Calculated properties

compound	symmetry	functional	result	lab value
rhombohedral NaBO$_2$ (sodium metaborate)	R-3c, No. 167	r2SCAN+D3	a-axis lattice constant 11.819 angstrom; cell parameter along the c axis 6.257 angstrom	a = 11.93, c = 6.46 Å
AuCu3-type In$_3$Tm	-	LDA	a-axis lattice constant 4.473 angstrom	a = 4.455 Å (diffraction)
KCu4AsS4	P21	r2SCAN	a-axis lattice constant 6.498 angstrom; lattice constant b 6.388 angstrom; cell parameter along the c axis 9.571 angstrom; interaxial angle β 102.97 °	-
Heusler MnPd$_2$Sn	-	vdW-DF3-opt2	a-axis lattice constant 6.367 angstrom	a = 6.383 Å (L2_1)